| Formula | Symmetry | Case | Theory | Clamped-ion dielectric permittivity ε(∞) | measured |
|---|---|---|---|---|---|
| perovskite ScGdO₃ | - | - | HSE06 hybrid DFT | 4.20 | - |
| zinc-blende GaAs | F4̄3m | on the r2SCAN structure | r²SCAN with independent particles and HSE06's gap | 10.7 | electronic permittivity 10.7 (far-infrared ellipsometry) |
| rock-salt LiH | - | - | r2SCAN meta-GGA | 3.86 | electronic permittivity 3.6 (low temperature) |
| yttrium gallium garnet (Ga₅Y₃O₁₂) | - | - | revPBE | 4.18 | electronic permittivity 3.72 (garnet) |
| LiFePO4 | Pnma | - | RPBE | 3.55 | - |
| N₆H₂₄Sb₄S₃O₁₂F₁₂ | P3 | - | DFT-LDA | 2.79 | - |
| tetragonal rutile SnO₂ | - | - | PBE0 | 3.87 | electronic permittivity 4.1 (approximate value) |
| fluorite CdF₂ | - | - | r²SCAN+D3 | 2.65 | electronic permittivity 2.4 (fluorite) |